Calculated properties

According to HSE12s, the (10-11) surface of In₄MgNi₂ (space group R-3m, No. 166) (11.1-Å-thick slab) has a density of states within about 0.2 eV of the Fermi level of 0.437 states/eV per atom. According to PBEsol, a (110) surface slab of IrMnTaTi (~9 Å thick, outermost Ir replaced by Co) has a density of states within about 0.2 eV of the Fermi level of 0.736 states/eV per atom and a spin polarisation near the Fermi level of -10.92 %. According to r2SCAN+D4, Ag₅Al (space group Cmmm, No. 65) has a density of states within about 0.2 eV of the Fermi level of 0.282 states/eV per atom. At the HSE06 level, the (100) surface of Ga₂La₅ (space group Ibam, No. 72) (7.9-Å-thick slab) shows a density of states within about 0.2 eV of the Fermi level of 1.186 states/eV per atom. At the r2SCAN+SOC level, the (001) surface of WPd12 (space group Im-3) (3.7 Å film) shows a density of states within about 0.2 eV of the Fermi level of 1.091 states/eV per atom. According to HSE06, the (11-20) surface of CoIn₂NiSb₂ (space group R3m, No. 160) (6.5-Å-thick slab) has a density of states within about 0.2 eV of the Fermi level of 0.516 states/eV per atom. According to r²SCAN, FePt₂V (space group Pmmn, No. 59) (remark: doubtful) has a density of states within about 0.2 eV of the Fermi level of 0.456 states/eV per atom, a spin polarisation near the Fermi level of -10.25 % and a largest spin moment on one atom of 3.168 μB. At the OFR2 level, Ca₂Rh (space group I4/mcm, No. 140) shows a density of states within about 0.2 eV of the Fermi level of 0.576 states/eV per atom. At the rev-vdW-DF2 level, the (001) surface of BaPt4B4 (space group I4/m) (7.0 Å film) (remark: doubtful: the cells may differ in a second way, such as a distortion that only some of them made, so their differences needn't come from the stated change) shows a density of states within about 0.2 eV of the Fermi level of 0.185 states/eV per atom. As measured, CoPt3 (Pm-3m) has an ordered moment of 1.64 μB (for Co, polarized neutron diffraction). At the r²SCAN level, CoPt3 (space group P4/mmm) shows a density of states within about 0.2 eV of the Fermi level of 0.854 states/eV per atom, a mean Fermi velocity of 4.742 10⁵ m/s, a spin polarisation near the Fermi level of -39.88 % and a largest spin moment on one atom of 2.225 μB. At the HSE06 level, the (11-20) surface of Pd₅Pt (space group P-6m2, No. 187) (6.8-Å-thick slab) shows a density of states within about 0.2 eV of the Fermi level of 1.257 states/eV per atom. According to r²SCAN, the (110) surface of Mo₃Ti₄ (space group C2/m, No. 12) (8.0-Å-thick slab) has a density of states within about 0.2 eV of the Fermi level of 1.160 states/eV per atom. According to vdW-DF2, Au₂PtSc₄Zn (space group R-3m, No. 166) has a density of states within about 0.2 eV of the Fermi level of 0.754 states/eV per atom. According to r²SCAN, the (010) surface of Mg4La2PtPd (space group Amm2) (4.3 Å film) (remark: doubtful) has a density of states within about 0.2 eV of the Fermi level of 0.548 states/eV per atom. At the HSE12s level, the (110) surface of Fe₄NiPt (space group Pmmm, No. 47) (8.3-Å-thick slab) shows a density of states within about 0.2 eV of the Fermi level of 0.303 states/eV per atom, a spin polarisation near the Fermi level of -8.35 % and a largest spin moment on one atom of 3.505 μB. According to r2SCAN+SOC, Ga₅HfMg₂ (space group I4/mmm, No. 139) has a density of states within about 0.2 eV of the Fermi level of 0.303 states/eV per atom. At the PBEsol+SOC level, FePtSc₂ (space group P4/mmm, No. 123) shows a density of states within about 0.2 eV of the Fermi level of 0.316 states/eV per atom. According to HSE06, the (10-10) surface of AgInPd₂Sc₄ (space group R-3m, No. 166) (6.8-Å-thick slab) has a density of states within about 0.2 eV of the Fermi level of 0.505 states/eV per atom. According to TASK, the (001) surface of Ag₂Au₃Sn₂ (space group C2/m, No. 12) (12.7-Å-thick slab) has a density of states within about 0.2 eV of the Fermi level of 0.252 states/eV per atom. According to PBEsol, the (110) surface of RuPtZnAl (space group F-43m) (8.5 Å film) (remark: doubtful) has a density of states within about 0.2 eV of the Fermi level of 0.667 states/eV per atom. At the r²SCAN level, the (010) surface of TiWNi2Si2 (space group P21/m) (9.0 Å film) shows a density of states within about 0.2 eV of the Fermi level of 0.646 states/eV per atom. According to r2SCAN+rVV10, the (110) surface of Ni₃RuY₄ (space group P4/mmm, No. 123) (4.7-Å-thick slab) has a density of states within about 0.2 eV of the Fermi level of 0.818 states/eV per atom. At the r²SCAN level, the (001) surface of AgBa₂O₄ (space group I4/mmm, No. 139) (6.4-Å-thick slab) (remark: doubtful: the average over energy may be far from the value at the Fermi level itself, and can even change the other way) shows a density of states within about 0.2 eV of the Fermi level of 0.237 states/eV per atom. According to HSE06, BaInP (space group P4/nmm) has a density of states within about 0.2 eV of the Fermi level of 0.176 states/eV per atom.